Computed values

Within DFT (PBEsol), Sr5Cl2Br8 (P4/n) is found to have a mean atomic volume of 29.8 Å3/atom. Measurements on CTi (Fm-3m) find a volume of 10.13 Å³/atom (diffraction). rocksalt CTi was studied in PET-OMat-S (machine-learned potential), where its mean atomic volume equals 10.2 Å3/atom. Within MACE-MPA-0 (machine-learned potential), HfTiO4 (P-4m2) (at 12 GPa) is found to have a mean atomic volume of 10.0 Å3/atom. Within DFT (PBEsol), Cd2HgMgTe4 (Cm) is found to have a theoretical E_gap of 0.64 eV. In the lab, unstrained MgO (magnesia, Fm-3m) shows a band gap of 7.8 eV. B1 MgO ((111) in-plane biaxial strain of +1.6%) was studied in HSE06@PBE, where its theoretical E_gap equals 5.87 eV. Within DFT (PBEsol), Mg6SeTe7Zn2 (Imm2) (under biaxial strain of -2.25% in the (001) plane, other dimensions fixed) is found to have an avg. NN distance rNN of 2.657 Å, a shortest Mg–X distance (X in the first shell) of 2.574 Å and a distance from Mg to its farthest first-shell neighbor of 3.036 Å. In the lab, unstrained AlSb (F-43m) shows a volume of 28.86 Å³/atom (diffraction). cubic AlSb ([110] axis strained uniaxially by +1.6%) was studied in PBE+D3(BJ), where its mean atomic volume equals 29.4 Å3/atom. In experiments on unstrained AlN (wurtzite, P63mc), the band gap is 6.2 eV (298 K). Within hybrid DFT (HSE06), wurtzite AlN (fixed WN cell) is found to have a theoretical E_gap of 2.64 eV. Within GFN1-xTB (tight binding), C7Si6Sn (R3m) ([0001] axis strained uniaxially by -1.5%) is found to have an average electron effective mass of 0.61 mₑ. Within DFT (PBEsol), Hf3Ge3N8 (R3) is found to have an average electron effective mass of 1.06 mₑ. BaGaGeH (P3m1) ((11-20) in-plane biaxial strain of +4.5%) was studied in DFT (r2SCAN), where its mean atomic volume equals 23.0 Å3/atom. Sn3SiO8 (Immm) (+1.5% biaxial strain in the (001) plane) was studied in HSE06@PBE, where its theoretical E_gap equals 2.97 eV. GeO8Si3 (C2) ((001) in-plane biaxial strain of +1.6%) was studied in MACE-MPA-0 (machine-learned potential), where its energy relative to the unstrained structure equals 1.424 meV atom⁻¹ and its average in-plane normal stress (+ tensile, − compressive) equals 0.889 GPa. O6Pb2TiZr (Pmm2) ((001) in-plane biaxial strain of -0.5%) was studied in MACE-MPA-0 (machine-learned potential) (remark: doubtful: it relaxed to a cell whose proportions differ from the given one's by over 8%), where its mean atomic volume equals 14.8 Å3/atom. O6Sn2TaTi (Pmm2) was studied in rSCAN, where its D(E) averaged from about 0.2 eV below to about 0.2 eV above EF equals 0.281 states/eV per atom. CCaN2 (R-3m) ([11-20] axis strained uniaxially by -1.2%) was studied in SCAN, where its average electron effective mass equals 0.59 mₑ.